DFT results

* orthorhombic CsDyTe3Zn (space group Cmcm), r2SCAN+rVV10 optimized structure: r²SCAN+rVV10 with independent particles and HSE06's gap, where absorption reaches 1 per μm (remark: 4f levels left out) computed E_g^opt 2.23 eV; vs measured: band gap = 2.12 eV (orthorhombic, approximate)
* AgNbO3 (space group Pbcm): r²SCAN+D3 atomic volume 12.1 A^3/atom; vs measured: volume = 12.15 Å³/atom (292 K, diffraction)
* orthorhombic CdCsGdSe3 (space group Cmcm), r2SCAN+rVV10 optimized structure: mBJ computed band-gap energy 1.65 eV; vs measured: band gap = 2.6 eV (single crystal, (010) face)
* monoclinic samarium phosphate (space group P2_1/c): HSE06+D3 enthalpy of formation -3.23 eV/atom; vs measured: formation enthalpy = -1966 kJ/mol (monazite, powder, 298.15 K, high temperature drop solution calorimetry)
* rhombohedral CuSiO3·H2O (space group R-3): vdW-DF3-opt2 elastic stiffness coefficient c33 161 GPa, elastic stiffness coefficient c44 39.0 GPa, elastic stiffness coefficient c66 39.1 GPa
* orthorhombic rubidium titanyl arsenate (space group Pna2_1): HSE06 ε_∞ 3.26
* ω-tungsten diboride: PBEsol B_0 338 GPa; vs measured: bulk modulus = 349 GPa (powder, ultrasonic)
* Ba5(BO3)3F (space group Pnma): BEEF-vdW enthalpy of formation -2.97 eV/atom
* wurtzite AlN (space group P63mc): rev-vdW-DF2 atomic volume 10.6 A^3/atom; vs measured: volume = 10.43 Å³/atom (diffraction)
* ferberite (iron tungstate) (space group P2/c): r²SCAN0 computed minimum direct band gap 3.36 eV
* Tl2SnS3 (space group C2/m), on the r2SCAN+rVV10 structure: LC-ωPBE computed band-gap energy 5.53 eV; vs measured: band gap = 1.44 eV (indirect)
* UO2 (space group Fm-3m): optB88-vdW B_0 206 GPa; vs measured: bulk modulus = 210 GPa (fluorite, isothermal, powder diffraction)
* hexagonal BPt2 (space group P6_3/mmc): MACE-MPA-0 (a learned potential that was trained on PBE), at its own relaxed structure and not DFT's atomic volume 13.2 A^3/atom
* orthorhombic Cs3Cu2I5 (space group Pnma): MS2 enthalpy of formation -1.03 eV/atom
* Sr (space group Fm-3m): OFR2 modulus of elasticity in shear (isotropic) 5.60 GPa, E_iso 14.6 GPa, Poisson's ratio of a randomly oriented polycrystal 0.307, elastic stiffness coefficient c11 15.9 GPa, elastic stiffness coefficient c12 11.0 GPa, elastic stiffness coefficient c13 11.0 GPa; vs measured: shear modulus = 6.03 GPa (α (A1), 298 K), Young's modulus = 15.7 GPa (α (A1), 298 K), Poisson's ratio = 0.28 (fcc, polycrystal, derived from measured elastic moduli), C11 = 17 GPa (from measured phonon spectra), C12 = 12.04 GPa (from measured phonon spectra)
* hexagonal GaInO3 (space group P6_3/mmc): PBEsol atomic volume 11.6 A^3/atom; vs measured: volume = 11.42 Å³/atom (diffraction)
* pyrite-type platinum diantimonide, single point on the r2SCAN geometry: HSE06 computed minimum direct band gap 0.31 eV; vs measured: smallest direct gap = 0.4 eV
* hexagonal sodium antimonide (space group P6_3/mmc): PBE0 computed minimum direct band gap 1.55 eV; vs measured: band gap = 1.1 eV (hexagonal, n-type photocathode)
* triclinic copper tungstate: vdW-DF3-opt2 modulus of elasticity in shear (isotropic) 53.0 GPa, E_iso 137 GPa, Poisson's ratio of a randomly oriented polycrystal 0.293, elastic stiffness coefficient c11 174 GPa, elastic stiffness coefficient c12 105 GPa, elastic stiffness coefficient c13 98.5 GPa
* tetragonal Ge2Na2Se6Zn (space group I4/mcm): r²SCAN atomic volume 26.5 A^3/atom; vs measured: volume = 25.62 Å³/atom (293 K, diffraction)
* orthorhombic neodymium gallate (space group Pnma): revPBE (remark: without LO-TO splitting) maximum zone-center phonon frequency (no LO-TO splitting) 614 cm-1
* MnSO4 (space group Cmcm): revTPSS computed minimum direct band gap 2.83 eV
* scacchite (manganese(II) chloride) (space group R-3m): HSE06 computed band-gap energy 5.28 eV
* PbHfO3 (space group Pbam): PBEsol, at 300 K with vibrations, on the crystal relaxed again in that atomic volume 14.0 A^3/atom; vs measured: volume = 14.12 Å³/atom (diffraction)